Relaxed structures from a DFT study of interstitial Mn in TeO2 (P41212)

They can include metastable forms and reference structures, such as a clean host or a free molecule. Learned potentials proposed many of the starting structures, and made any amorphous part.

A periodic cell (MnO32Te16, charge +2, net moment 5 μB), relaxed in DD-RSH-CAM with forces of up to 0.15 eV/Å left:
49
Lattice="-9.6885 0 0 0 -9.6885 0 -4.8443 -4.8443 7.7035" pbc="T T T"
O -2.993 -1.234 0.463
O -8.027 -1.145 0.537
O -3.173 -6.155 0.6
O -8.13 -6.093 0.564
Mn -5.074 -6.915 1.217
O -4.15 -3.48 1.317
O -4.044 -8.653 1.357
O -9.18 -8.513 1.419
O -8.997 -3.572 1.372
Te -7.496 -2.245 1.927
Te -7.819 -7.258 1.95
Te -2.3 -6.994 2.007
Te -2.572 -2.275 1.968
O -11.055 -10.417 2.522
O -6.23 -10.366 2.467
O -6.076 -5.619 2.485
O -11.073 -5.345 2.509
O -3.699 -6.679 3.175
O -8.636 -11.464 3.317
O -3.792 -11.458 3.255
O -8.831 -6.628 3.324
Te -9.868 -9.901 3.842
Te -5.038 -9.894 3.797
Te -4.991 -4.929 3.815
Te -9.91 -4.895 3.927
O -6.517 -8.444 4.308
O -6.513 -3.713 4.328
O -11.391 -8.462 4.355
O -11.368 -3.581 4.448
O -5.598 -10.955 5.212
O -5.392 -6.042 5.238
O -10.379 -10.874 5.324
O -10.505 -6.009 5.253
Te -12.014 -7.405 5.713
Te -6.975 -7.329 5.695
Te -7.057 -12.318 5.752
Te -11.907 -12.224 5.888
O -8.317 -8.845 6.246
O -8.34 -4.25 6.25
O -13.124 -9.014 6.351
O -13.156 -4.116 6.386
O -5.922 -12.851 7.101
O -5.863 -7.892 7.068
O -10.792 -7.832 7.095
O -10.749 -12.758 7.244
Te -9.547 -9.236 7.532
Te -14.384 -14.44 7.604
Te -14.383 -9.448 7.642
Te -9.351 -4.912 7.655

A periodic cell (MnO32Te16, charge +1, net moment 4 μB), relaxed in DD-RSH-CAM with forces of up to 0.20 eV/Å left:
49
Lattice="-9.6885 0 0 0 -9.6885 0 -4.8443 -4.8443 7.7035" pbc="T T T"
Te -9.438 -4.736 0.04
Te -4.593 -4.649 0.027
Te -4.588 -9.511 0.056
Mn -7.762 -9.22 0.283
O -7.798 -1.485 0.444
O -3.048 -5.904 0.601
O -3.098 -1.049 0.581
O -8.201 -6.185 0.728
O -4.152 -8.3 1.374
O -4.077 -3.478 1.38
O -8.914 -3.662 1.471
Te -7.378 -2.438 1.936
O -8.748 -8.577 2.013
Te -2.544 -7.04 1.963
Te -2.551 -2.216 1.958
Te -7.461 -7.054 2.209
O -6.07 -10.395 2.405
O -10.913 -10.32 2.414
O -6.116 -5.364 2.395
O -10.885 -5.572 2.511
O -8.499 -11.383 3.234
O -3.626 -11.328 3.335
O -3.686 -6.471 3.304
Te -9.671 -9.749 3.635
O -8.454 -6.402 3.615
Te -5.068 -9.82 3.834
Te -4.968 -4.978 3.784
Te -9.897 -4.919 3.937
O -11.323 -8.45 4.31
O -11.528 -3.613 4.252
O -6.656 -8.609 4.356
O -6.636 -3.651 4.475
O -5.6 -6.195 5.021
O -10.347 -10.999 5.178
O -5.595 -10.955 5.21
O -10.495 -5.966 5.331
Te -11.848 -12.036 5.574
Te -7.214 -12.106 5.682
Te -11.872 -7.491 5.784
Te -7.103 -7.525 5.802
O -4.006 -4.318 6.236
O -8.436 -4.032 6.349
O -8.23 -9.074 6.382
O -13.027 -9.156 6.45
O -11.115 -12.976 7.037
O -10.616 -7.976 7.063
O -5.818 -7.916 7.073
O -6.157 -12.665 7.185
Te -5.524 -4.795 7.175

A periodic cell (MnO32Te16, net moment 3 μB), relaxed in DD-RSH-CAM with forces of up to 0.13 eV/Å left:
49
Lattice="-9.6885 0 0 0 -9.6885 0 -4.8443 -4.8443 7.7035" pbc="T T T"
Te -4.684 -9.496 0.044
Te -9.428 -4.714 0.042
Te -1.027 -9.392 0.295
O -7.775 -1.543 0.429
O -8.038 -6.031 0.609
O -3.077 -5.975 0.579
O -3.229 -1.181 0.654
O -4.215 -8.358 1.422
O -4.155 -3.605 1.365
O -8.922 -3.654 1.489
O -8.676 -8.44 1.64
Te -2.613 -7.032 2.016
Te -7.359 -2.442 1.959
Te -2.678 -2.41 1.953
Te -7.419 -7.066 2.053
O -6.097 -10.378 2.392
O -10.902 -10.475 2.457
O -10.896 -5.6 2.475
O -6.161 -5.34 2.482
O -3.723 -11.508 3.346
O -8.449 -11.429 3.288
O -3.727 -6.469 3.356
O -8.479 -6.501 3.477
Te -9.754 -9.878 3.814
Te -5.048 -9.821 3.789
Te -9.823 -4.995 3.877
Te -5.056 -4.893 3.882
O -11.341 -3.55 4.155
O -11.361 -8.536 4.341
O -6.515 -8.518 4.359
O -6.665 -3.66 4.451
O -10.203 -10.934 5.238
O -5.626 -10.924 5.16
O -5.577 -6.089 5.196
O -10.451 -6.002 5.284
Te -12.059 -12.283 5.58
Te -7.185 -12.1 5.688
Te -11.904 -7.514 5.784
Te -6.999 -7.415 5.792
O -13.326 -3.948 5.877
O -13.122 -9.062 6.381
O -8.242 -9.047 6.352
O -8.362 -13.72 6.459
O -11.082 -13.061 7.057
O -5.965 -12.542 7.057
O -10.665 -8.036 7.057
O -5.845 -7.914 7.138
Te -9.466 -9.563 7.628
Mn -12.854 -14.212 7.695

A periodic cell (MnO32Te16, charge -1, net moment 4 μB), relaxed in DD-RSH-CAM with forces of up to 0.12 eV/Å left:
49
Lattice="-9.6885 0 0 0 -9.6885 0 -4.8443 -4.8443 7.7035" pbc="T T T"
Te -4.753 -9.462 0.031
Mn -8.251 -9.432 0.013
Te -9.433 -4.739 0.031
Te -1.244 -9.219 0.383
O -7.724 -1.582 0.38
O -8.151 -6.14 0.633
O -3.013 -6.114 0.577
O -3.279 -1.201 0.68
O -4.036 -3.695 1.407
O -4.302 -8.375 1.473
O -8.921 -3.689 1.483
O -8.547 -8.548 1.752
Te -7.369 -2.449 1.954
Te -2.626 -2.366 1.972
Te -7.382 -7.104 2.061
Te -2.699 -7.083 2.119
O -6.091 -10.379 2.375
O -6.233 -5.239 2.419
O -10.993 -10.404 2.542
O -10.878 -5.654 2.492
O -8.519 -11.384 3.19
O -3.895 -6.298 3.334
O -3.728 -11.527 3.353
O -8.447 -6.55 3.497
Te -5.027 -9.81 3.748
Te -9.77 -9.857 3.846
Te -5.131 -4.802 3.829
Te -9.783 -5.034 3.86
O -11.231 -3.506 4.128
O -6.458 -8.435 4.315
O -6.867 -3.566 4.316
O -11.328 -8.548 4.438
O -5.673 -10.861 5.112
O -5.707 -5.945 5.184
O -10.188 -10.937 5.268
O -10.418 -5.998 5.303
Te -12.013 -12.347 5.585
Te -7.224 -12.061 5.658
Te -6.953 -7.372 5.778
O -13.122 -4.133 5.818
Te -11.855 -7.514 5.874
O -8.167 -9.091 6.39
O -8.376 -13.681 6.496
O -13.026 -9.103 6.456
O -5.833 -12.649 6.742
O -5.734 -7.908 7.047
O -11.015 -12.976 7.104
O -10.581 -8.041 7.111
Te -9.391 -9.601 7.655

A periodic cell (MnO32Te16, charge -2, net moment 5 μB), relaxed in DD-RSH-CAM with forces of up to 0.11 eV/Å left:
49
Lattice="-9.6885 0 0 0 -9.6885 0 -4.8443 -4.8443 7.7035" pbc="T T T"
Te -9.409 -4.777 0.045
Mn -8.331 -9.428 0.106
Te -1.282 -9.221 0.392
O -7.696 -1.584 0.37
O -2.984 -6.167 0.553
O -8.131 -6.167 0.656
O -3.594 -1.294 0.705
O -4.323 -8.364 1.431
O -4.003 -3.796 1.455
O -8.907 -3.715 1.483
O -8.29 -8.582 1.878
Te -2.706 -2.337 1.934
Te -7.368 -2.438 1.963
Te -2.684 -7.174 2.08
Te -7.273 -7.072 2.093
O -6.116 -10.398 2.432
O -6.197 -5.131 2.413
O -10.831 -5.723 2.476
O -11.108 -10.363 2.55
O -8.603 -11.372 3.118
O -3.902 -6.271 3.293
O -3.78 -11.571 3.37
O -8.36 -6.508 3.522
Te -9.81 -9.842 3.796
Te -5.017 -9.836 3.773
Te -9.768 -5.061 3.843
Te -5.062 -4.787 3.814
O -11.243 -3.526 4.124
O -6.898 -3.481 4.234
O -6.394 -8.387 4.342
O -11.338 -8.544 4.459
O -10.201 -10.919 5.223
O -5.674 -10.824 5.165
O -5.682 -5.899 5.191
O -10.397 -6.042 5.287
Te -12.005 -12.343 5.58
Te -7.275 -12.066 5.634
Te -6.897 -7.324 5.8
Te -11.845 -7.515 5.9
O -13.034 -4.164 5.898
O -8.487 -13.661 6.355
O -8.158 -9.076 6.418
O -13.017 -9.122 6.458
O -5.893 -12.702 6.674
O -10.946 -12.796 7.1
O -10.583 -8.08 7.134
O -5.699 -7.914 7.062
Te -9.652 -14.253 7.669
Te -9.373 -9.636 7.658

A periodic cell (MnO32Te16, charge -3, net moment 2 μB), relaxed in DD-RSH-CAM with forces of up to 0.19 eV/Å left:
49
Lattice="-9.6885 0 0 0 -9.6885 0 -4.8443 -4.8443 7.7035" pbc="T T T"
Te -0.056 -4.453 0.065
Te -4.494 -0.189 0.099
Mn -4.438 -6.785 0.601
O -9.315 -7.813 0.757
O -3.119 -1.366 0.805
O -8.092 -10.21 0.995
O -9.358 -2.955 1.113
O -8.182 -5.362 1.241
O -4.09 -8.651 1.418
Te -7.574 -7.062 1.606
O -4.416 -3.507 1.781
Te -7.63 -2.066 1.908
O -5.69 -6.158 2.225
Te -2.221 -7.071 2.32
Te -2.634 -2.369 2.344
O -6.003 -10.514 2.449
O -10.807 -5.443 2.62
O -11.205 -10.519 2.804
O -8.595 -11.25 3.42
O -3.786 -11.498 3.687
O -8.563 -6.607 3.688
Te -5.209 -5.044 3.695
O -6.747 -4.067 3.662
Te -5.107 -9.834 3.894
O -3.247 -6.89 3.878
Te -9.9 -9.735 4.005
O -6.592 -8.47 4.066
Te -9.633 -5.103 4.054
O -11.384 -3.492 4.347
O -11.331 -8.654 4.978
O -5.718 -6.206 5.079
O -5.905 -10.804 5.247
O -10.281 -10.963 5.358
O -10.563 -6.033 5.362
Te -7.295 -7.479 5.48
O -8.59 -9.046 5.614
Te -7.197 -12.347 5.659
Te -11.766 -12.244 5.862
Te -12.169 -7.273 5.861
O -5.603 -13.194 6.08
O -12.88 -4.289 6.347
O -13.409 -8.999 6.393
O -8.178 -4.547 6.44
O -6.264 -8.209 6.883
O -10.451 -12.87 7.024
O -7.498 -11.585 7.281
Te -14.322 -14.231 7.469
O -11.224 -7.471 7.489
Te -9.441 -8.996 7.669

A periodic cell (MnO32Te16, charge +6, net moment 5 μB), relaxed in DD-RSH-CAM with forces of up to 0.27 eV/Å left:
49
Lattice="-9.6885 0 0 0 -9.6885 0 -4.8443 -4.8443 7.7035" pbc="T T T"
Te -4.592 -9.502 0.073
O -8.031 -1.435 0.274
O -3.253 -1.113 0.504
O -3.099 -6.008 0.554
O -8.184 -6.25 0.845
O -9.121 -8.852 1.24
O -4.067 -3.617 1.332
O -4.056 -8.361 1.48
O -8.966 -3.701 1.482
Te -7.42 -2.281 1.816
Te -2.636 -2.323 1.835
Te -2.676 -6.991 2.05
O -6.201 -10.378 2.404
O -10.907 -5.672 2.445
O -11.15 -10.393 2.58
Te -7.236 -7.042 2.649
O -6.094 -5.581 2.712
O -8.621 -11.356 3.093
O -3.849 -11.572 3.186
Te -9.697 -9.77 3.513
O -3.674 -6.485 3.483
Te -4.955 -10.075 3.752
O -8.566 -6.537 3.79
Te -9.969 -4.924 3.887
O -11.379 -3.414 4.028
Te -4.974 -4.849 4.095
O -6.593 -8.143 4.2
O -11.301 -8.346 4.271
O -6.565 -3.696 4.419
O -10.087 -10.785 5.113
Te -11.71 -11.718 5.229
O -5.521 -10.981 5.254
O -10.751 -5.805 5.348
O -5.511 -5.993 5.449
Te -11.777 -7.447 5.787
Te -7.096 -12.328 5.859
Te -7.103 -7.473 5.902
O -8.179 -9.07 6.244
O -8.545 -4.063 6.29
O -13.477 -4.312 6.431
O -12.864 -9.054 6.462
O -11.263 -12.487 6.853
O -5.766 -8.163 7.036
O -10.491 -7.848 7.038
O -6.09 -13.082 7.222
Te -9.402 -9.517 7.6
Te -5.012 -5.14 7.59
Mn -12.908 -12.784 7.702
Te -14.185 -9.527 7.7

A periodic cell (MnO32Te16, charge +7), relaxed in DD-RSH-CAM with forces of up to 0.20 eV/Å left:
49
Lattice="-9.6885 0 0 0 -9.6885 0 -4.8443 -4.8443 7.7035" pbc="T T T"
Te -4.615 -4.844 0.094
Te -9.412 -4.559 0.134
O -7.241 -1.054 0.263
Te -4.513 -9.798 0.391
O -3.068 -6.137 0.564
O -8.066 -5.893 0.668
O -3.275 -1.501 0.76
O -8.718 -8.851 1.179
O -8.901 -3.381 1.526
O -4.061 -3.863 1.611
O -4.056 -8.561 1.658
Te -2.519 -7.014 2.076
Te -7.365 -6.828 2.084
Te -2.368 -2.488 2.057
Te -7.259 -2.435 2.217
O -10.976 -10.497 2.305
O -5.785 -10.405 2.438
O -6.201 -5.333 2.495
O -11.07 -5.484 2.607
O -8.336 -11.101 3.32
O -8.659 -6.542 3.353
O -3.877 -6.502 3.351
O -3.331 -11.53 3.606
Te -9.971 -9.733 3.652
Te -4.849 -4.893 3.711
Te -5.068 -9.47 3.852
Te -9.877 -5.045 3.984
O -6.721 -3.196 3.966
O -6.601 -8.337 4.213
O -11.458 -8.543 4.348
O -11.523 -3.728 4.428
O -10.498 -10.96 5.016
O -5.737 -10.603 5.23
O -5.947 -5.582 5.19
Te -12.119 -11.917 5.274
O -10.348 -6.144 5.368
Te -7.179 -11.782 5.455
Te -7.382 -7.688 5.837
Te -11.796 -7.527 5.897
O -8.227 -9.325 6.359
O -13.119 -9.02 6.432
O -13.49 -4.533 6.365
O -5.883 -12.72 6.501
O -7.995 -4.483 6.751
Te -6.112 -4.83 6.935
O -6.002 -7.777 7.036
O -10.505 -8.116 7.102
O -11.477 -13.161 7.554
Mn -12.671 -14.164 7.702

A periodic cell (MnO32Te16, charge +7), relaxed in DD-RSH-CAM with forces of up to 0.16 eV/Å left:
49
Lattice="-9.6885 0 0 0 -9.6885 0 -4.8443 -4.8443 7.7035" pbc="T T T"
Mn -7.778 -9.443 0.141
Te -4.564 -4.884 0.118
Te -9.429 -4.52 0.143
Te -4.505 -9.602 0.273
O -7.46 -1.382 0.408
O -3.046 -6.128 0.594
O -8.073 -5.864 0.637
O -3.356 -1.425 0.681
O -8.646 -8.795 1.322
O -8.943 -3.404 1.532
O -4.038 -3.827 1.583
O -4.155 -8.476 1.663
Te -2.419 -2.43 1.939
Te -2.555 -7.028 2.131
Te -7.362 -6.761 2.089
Te -7.214 -2.402 2.113
O -10.976 -10.458 2.187
O -5.93 -10.413 2.451
O -6.177 -5.263 2.469
O -11.022 -5.502 2.565
O -8.401 -11.161 3.218
O -8.635 -6.461 3.387
O -3.86 -6.422 3.385
Te -9.833 -9.848 3.494
O -3.32 -11.513 3.551
Te -4.881 -4.805 3.729
Te -5.156 -9.511 3.867
Te -9.924 -4.998 3.98
O -6.682 -3.193 4.071
O -11.432 -8.518 4.348
O -6.661 -8.36 4.253
O -11.609 -3.813 4.415
O -10.453 -11.04 4.869
Te -12.083 -11.928 5.196
O -5.952 -5.584 5.171
O -5.701 -10.626 5.284
O -10.454 -6.097 5.412
Te -7.132 -11.869 5.561
Te -7.415 -7.649 5.849
Te -11.708 -7.587 5.892
O -8.214 -9.298 6.392
O -13.145 -8.832 6.425
O -13.625 -4.719 6.472
O -5.835 -12.722 6.639
O -8.123 -4.265 6.689
Te -5.828 -4.885 6.936
O -10.489 -8.127 7.137
O -6.036 -7.722 7.06
O -11.146 -13.47 7.49

A periodic cell (MnO32Te16, charge +6, net moment 1 μB), relaxed in DD-RSH-CAM with forces of up to 0.13 eV/Å left:
49
Lattice="-9.6885 0 0 0 -9.6885 0 -4.8443 -4.8443 7.7035" pbc="T T T"
O -3.756 -6.102 0.268
O -8.471 -6.145 0.446
O -7.984 -1.247 0.498
O -2.881 -1.187 0.521
O -3.939 -8.57 1.219
O -4.086 -3.518 1.216
Mn -4.884 -7.048 1.329
O -9.228 -8.646 1.431
O -9.041 -3.619 1.416
Te -7.99 -7.267 1.894
Te -7.408 -2.271 1.919
Te -2.551 -2.311 2.016
O -5.934 -5.667 2.158
O -6.221 -10.438 2.437
Te -2.034 -7.178 2.535
O -11.115 -10.477 2.735
O -3.838 -6.766 2.831
O -11.354 -5.383 2.983
O -3.86 -11.568 3.24
O -9.08 -6.696 3.232
O -8.592 -11.535 3.358
Te -5.026 -4.901 3.656
Te -5.017 -9.989 3.784
Te -9.708 -10.05 3.858
Te -9.9 -4.807 4.103
O -6.537 -8.502 4.179
O -11.57 -8.007 4.235
O -6.524 -3.755 4.2
O -11.143 -3.42 4.682
O -5.412 -6.106 5.013
O -5.587 -10.991 5.238
O -10.3 -10.701 5.501
O -10.427 -5.936 5.472
Te -6.958 -7.378 5.557
Te -7.016 -12.375 5.698
Te -12.035 -7.1 5.884
Te -11.871 -12.095 6.063
O -8.278 -8.899 6.141
O -8.374 -4.319 6.171
O -13.023 -8.898 6.332
O -12.997 -13.738 6.479
O -5.89 -12.94 7.031
O -5.857 -7.933 7
O -10.785 -7.772 7.109
Te -9.514 -9.238 7.426
Te -14.354 -4.753 7.517
O -10.815 -12.485 7.586
Te -14.292 -9.336 7.581
Te -9.245 -5.017 7.646

A periodic cell (MnO32Te16, charge +5, net moment 2 μB), relaxed in DD-RSH-CAM with forces of up to 0.14 eV/Å left:
49
Lattice="-9.6885 0 0 0 -9.6885 0 -4.8443 -4.8443 7.7035" pbc="T T T"
O -3.735 -6.134 0.242
O -8.315 -6.233 0.406
O -7.942 -1.304 0.422
O -2.903 -1.186 0.468
O -3.961 -8.596 1.248
O -4.05 -3.549 1.159
Mn -4.838 -7.039 1.338
O -9.161 -8.729 1.37
O -8.989 -3.637 1.367
Te -8.027 -7.275 1.886
Te -7.436 -2.339 1.87
Te -2.552 -2.328 1.945
O -5.894 -5.655 2.124
O -6.26 -10.43 2.438
Te -1.928 -7.063 2.542
O -11.124 -10.485 2.73
O -3.802 -6.718 2.818
O -9.393 -6.711 2.999
O -11.451 -5.273 3.114
O -3.865 -11.613 3.157
O -8.618 -11.564 3.311
Te -4.965 -4.893 3.598
Te -5.009 -9.999 3.735
Te -9.698 -10.048 3.81
O -11.551 -8.004 4.193
Te -9.921 -4.752 4.183
O -6.526 -3.803 4.177
O -6.404 -8.529 4.267
O -11.054 -3.326 4.761
O -5.328 -6.068 4.987
O -5.535 -11.074 5.164
O -10.254 -10.598 5.51
O -10.424 -5.931 5.501
Te -6.972 -12.373 5.642
Te -6.873 -7.33 5.569
Te -12.083 -7.184 5.877
Te -11.901 -12.066 6.142
O -8.168 -8.881 6.16
O -8.435 -4.278 6.18
O -13.07 -8.901 6.312
O -12.967 -13.723 6.436
O -5.87 -12.98 6.984
O -10.772 -7.835 7.049
O -5.764 -7.726 7.006
Te -9.472 -9.279 7.356
Te -14.406 -9.343 7.547
Te -14.329 -4.784 7.452
O -10.821 -12.498 7.629
Te -9.289 -5.011 7.647

A periodic cell (MnO32Te16, charge +6, net moment 1 μB), relaxed in HSE06 with forces of up to 0.11 eV/Å left:
49
Lattice="-9.6885 0 0 0 -9.6885 0 -4.8443 -4.8443 7.7035" pbc="T T T"
Mn -8.023 -7.964 0.014
Te -9.38 -4.702 0.008
Te -4.605 -9.541 0.059
O -7.998 -1.458 0.228
O -3.108 -6.05 0.538
O -3.218 -1.156 0.456
O -8.186 -6.24 0.811
O -9.093 -8.853 1.252
O -4.091 -3.656 1.381
O -4.09 -8.403 1.504
O -8.972 -3.7 1.504
Te -7.39 -2.303 1.809
Te -2.621 -2.348 1.855
Te -2.654 -7.027 2.062
O -6.18 -10.349 2.374
O -10.892 -5.644 2.423
O -11.145 -10.371 2.557
Te -7.207 -7.044 2.606
O -6.072 -5.549 2.661
O -8.595 -11.361 3.106
O -3.844 -11.566 3.214
Te -9.681 -9.755 3.515
O -3.669 -6.489 3.511
Te -4.948 -10.014 3.757
O -8.55 -6.566 3.784
Te -9.937 -4.906 3.888
O -11.405 -3.412 4.017
Te -4.946 -4.823 4.078
O -6.571 -8.175 4.197
O -11.321 -8.337 4.266
O -6.569 -3.648 4.382
O -10.072 -10.794 5.136
Te -11.724 -11.714 5.255
O -5.518 -10.916 5.298
O -10.723 -5.788 5.373
O -5.527 -5.964 5.452
Te -11.816 -7.425 5.808
Te -7.109 -12.297 5.852
Te -7.153 -7.469 5.887
O -8.213 -9.093 6.229
O -8.55 -4.073 6.261
O -12.915 -9.084 6.433
O -13.456 -4.303 6.417
O -11.217 -12.511 6.878
O -5.827 -8.121 7.096
O -10.524 -7.853 7.078
O -6.096 -13.059 7.242
Te -9.435 -9.546 7.619
Te -5.041 -5.131 7.567

A periodic cell (MnO32Te16, charge +4, net moment 3 μB), relaxed in HSE06 with forces of up to 0.13 eV/Å left:
49
Lattice="-9.6885 0 0 0 -9.6885 0 -4.8443 -4.8443 7.7035" pbc="T T T"
O -3.044 -1.207 0.421
O -8.176 -6.134 0.468
O -7.981 -1.228 0.46
O -3.357 -6.312 0.734
O -4.061 -8.678 1.338
O -4.193 -3.478 1.299
O -9.162 -8.592 1.446
Mn -4.821 -7.051 1.403
O -9.023 -3.618 1.396
Te -7.807 -7.261 1.902
Te -7.449 -2.317 1.878
Te -2.599 -2.311 1.933
O -5.9 -5.639 2.246
Te -2.136 -7.186 2.297
O -6.21 -10.408 2.417
O -11.055 -10.408 2.499
O -11.315 -5.416 2.814
O -3.903 -6.931 3.017
O -8.602 -11.515 3.331
O -3.773 -11.525 3.295
O -8.864 -6.632 3.276
Te -9.748 -9.968 3.756
Te -5.027 -9.921 3.783
Te -5.006 -4.847 3.75
Te -9.881 -4.841 4.024
O -11.507 -8.101 4.16
O -6.552 -3.706 4.208
O -6.53 -8.488 4.278
O -11.22 -3.467 4.61
O -5.576 -10.991 5.233
O -5.402 -5.998 5.15
O -10.371 -10.698 5.358
O -10.409 -5.961 5.412
Te -7.054 -12.296 5.723
Te -7.027 -7.356 5.667
Te -12.093 -7.244 5.764
Te -11.864 -12.082 6.014
O -8.445 -4.26 6.161
O -13.138 -8.948 6.263
O -8.267 -8.902 6.272
O -13.045 -4.054 6.444
O -5.946 -12.887 7.08
O -10.833 -7.814 7.063
O -5.855 -7.799 7.072
O -10.66 -12.498 7.488
Te -9.609 -9.273 7.497
Te -14.413 -9.411 7.588
Te -9.429 -4.972 7.579
Te -14.364 -4.763 7.557

A periodic cell (MnO32Te16, charge -1, net moment 4 μB), relaxed in HSE06 with forces of up to 0.12 eV/Å left:
49
Lattice="-9.6885 0 0 0 -9.6885 0 -4.8443 -4.8443 7.7035" pbc="T T T"
Te -4.778 -9.495 0.018
Te -9.458 -4.758 0.039
Mn -8.356 -9.309 0.089
Te -1.251 -9.287 0.283
O -7.755 -1.47 0.387
O -3.003 -6.151 0.507
O -8.117 -6.162 0.618
O -3.325 -1.274 0.657
O -4.04 -3.758 1.437
O -4.269 -8.418 1.484
O -8.92 -3.678 1.482
O -8.522 -8.584 1.825
Te -7.347 -2.408 1.937
Te -2.612 -2.401 1.979
Te -7.322 -7.102 2.08
Te -2.634 -7.138 2.058
O -6.066 -10.353 2.373
O -6.198 -5.26 2.406
O -10.984 -10.408 2.508
O -10.847 -5.622 2.451
O -8.499 -11.39 3.238
O -3.853 -6.39 3.34
O -3.721 -11.548 3.383
O -8.421 -6.554 3.523
Te -9.78 -9.827 3.845
Te -4.986 -9.772 3.758
Te -5.057 -4.83 3.821
Te -9.754 -5.016 3.856
O -11.263 -3.516 4.146
O -6.447 -8.39 4.309
O -6.82 -3.55 4.255
O -11.378 -8.505 4.394
O -5.655 -10.803 5.15
O -5.64 -5.939 5.224
O -10.236 -10.906 5.288
O -10.396 -5.989 5.318
Te -12.047 -12.342 5.614
Te -7.228 -12.044 5.613
Te -6.97 -7.335 5.799
Te -11.903 -7.48 5.868
O -13.117 -4.198 5.889
O -8.216 -9.08 6.344
O -13.087 -9.103 6.398
O -8.392 -13.707 6.455
O -5.824 -12.646 6.701
O -10.645 -8.04 7.141
O -5.794 -7.915 7.119
O -11.025 -12.932 7.163
Te -9.421 -9.629 7.638
